Calculated properties

## CsCl-type IrAl, -2.25% uniaxial strain parallel to [001]
HSE06 results
volume: 13 Å³/atom

## Ba3In2As4 (space group C2/c)
MACE-MPA-0+D3(BJ) (machine-learned potential) results
shear modulus (Hill average): 20.91 GPa
Young's modulus (Hill average): 53.77 GPa
highest zone-centre vibration of the computed cell: 202.0 cm⁻¹
Poisson's ratio (Hill average): 0.286
longitudinal speed of sound in a polycrystal: 3.566 km/s
transverse speed of sound in a polycrystal: 1.952 km/s

## InAl3N2As2 (space group P3m1), -1% biaxial strain in the (11-20) plane
HSE06 results
calculated band gap: 0.0 eV

## CsK3Au2BiSb (space group Pm)
MGGAC results
remark: doubtful
hole mass (harmonic mean over directions): 2.692 m_e

## BaSrCa2P2O (space group #107), +1% strain along the [001] axis, no transverse cell relaxation
r2SCAN results
lowest optical phonon at the zone centre (negative if imaginary): 81.44 cm⁻¹

## WTi4 (space group #12)
vdW-DF2 results
formation energy: 0.0 eV/atom

## BaLaCuO4 (space group #107), +2% isotropic strain within the (001) plane
LDA results
calculated band gap: 0.0 eV

## RbCd3ZnPAs2 (space group #25)
rev-vdW-DF2 results
calculated smallest direct gap: 0.165 eV

## CaGeF4 (space group #38)
PBEsol results
lowest optical phonon at the zone centre (negative if imaginary): 97.59 cm⁻¹
mean electronic relative permittivity: 2.897
long-wavelength refractive index (mean over directions): 1.702

## PtIrSi (space group P4/nmm), on the lattice of PtNiSi
r2SCAN-L results
density of states within about 0.2 eV of the Fermi level: 0.418 states/eV per atom

## MnGa (space group #63), sheared by +3.6% between the [100] and [010] axes
r2SCAN+rVV10 results
calculated band gap: 0.0 eV

## Cs4Mg2SnSi (space group #38)
LC-ωPBE+SOC results
volume: 44 Å³/atom

## ZnAs2 (space group #33), cell parameters taken from ZnP2
HSE06 results
calculated band gap: 1.6 eV
observed: unstrained ZnAs2 (P21/c): band gap = 0.98 eV (300 K, exciton line in transmission plus binding energy)

## Cs2Cd2BrCl5 (space group #8), cell parameters taken from Cs2Pb2BrCl5
r2SCANh+SOC results
calculated smallest direct gap: 3.698 eV

## kesterite Ag2ZnSnTe4, +2.25% isotropic strain within the (001) plane
r2SCAN results
lattice constant a: 6.574 Å
lattice constant c: 12.08 Å
density: 5.792 g/cm³
mean distance to the nearest neighbour: 2.717 Å
shortest distance from Te to its first shell of neighbours: 2.661 Å
longest distance from Te to its first shell of neighbours: 2.824 Å

## Ge3TiO8 (space group Pmmm)
PBEsol results
remark: without LO-TO splitting
highest zone-center phonon frequency: 819 cm-1

## GaS (space group R-3m), +0.75% shear strain between [11-20] and [0001]
HSE06+D3 results
remark: without LO-TO splitting
highest zone-center phonon frequency: 371 cm-1
observed: GaS (3R rhombohedral R-3m): highest zone-centre phonon = 362 cm⁻¹ (film, Raman)

## PtNiAl2 (space group I-4m2)
PBEsol results
Drude plasma energy (along c): 4.123 eV
resistivity times mean free path, ρλ (mean over directions): 13.48 10⁻¹⁶ Ω m²
resistivity times mean free path, ρλ (in the basal plane): 11.53 10⁻¹⁶ Ω m²
resistivity times mean free path, ρλ (along c): 20.35 10⁻¹⁶ Ω m²
energy relative to the Fm-3m structure: 41.09 meV/atom
Poisson's ratio (Hill average): 0.370

## kesterite Ag2ZnSiSe4
r2SCAN results
formation energy: -0.5 eV/atom

## SrY2O4 (space group #227)
PET-MAD-S 1.6+D3(BJ) (machine-learned potential) results
lowest optical phonon at the zone centre (negative if imaginary): 101.5 cm⁻¹
mean lattice thermal conductivity at 300 K: 12.49 W/(m K)
mean lattice thermal conductivity at 300 K with a single isotope of each element: 12.51 W/(m K)
observed: SrY2O4 (Pnma): thermal conductivity = 7.6 W/(m K) (polycrystal, 99% dense, 300 K, laser flash with DSC heat capacity)

## Al3As2Sb (space group #119), at 6 gigapascals
HSEsol results
calculated smallest direct gap: 1.841 eV

## YSeO3F (space group #11)
r2SCAN results
formation energy: -2.6 eV/atom

## Ca2NCl (space group #166)
LAK results
remark: doubtful: it includes the strain energy of another functional's geometry
formation energy: -1.8 eV/atom

## InAl4P4Sb (space group R3m)
rev-vdW-DF2 results
calculated band gap: 0.3 eV